Computed values

ordered Hf0.5Zr0.5C (11-20) (space group P-6m2, no. 187), 6.7 Å film by PW91 -> work function 3.05 eV
MnAs (manganese arsenide) (space group Pnma, no. 62), (100) facet, 10.8 Å film by DFT-PBE -> work function 4.72 eV
Ti2CN (10-10) (space group R-3m, no. 166), 4.3 Å film by DFT-PBEsol -> work function 4.03 eV
Ti (space group Fm-3m), (001) surface, 10.3 Å film by DFT-PBE -> work function 3.98 eV [observed: Ti (P63/mmc): work function = 4.33 eV]
CuSe2 (space group Pnnm), (010) surface, 15.6 Å film by r²SCAN+rVV10 -> work function 5.26 eV
Al2CS (11-20) (space group R3m, no. 160), 8.5 Å film by DFT-PBE -> work function 3.98 eV
CoCuAl (110) (space group F-43m, no. 216), 3.9 Å film by optB86b-vdW -> work function 4.49 eV
TaC (space group F-43m), (110) surface, 5.0 Å film by PW91 -> work function 4.03 eV [observed: TaC (Fm-3m): work function = 3.93 eV (298 K)]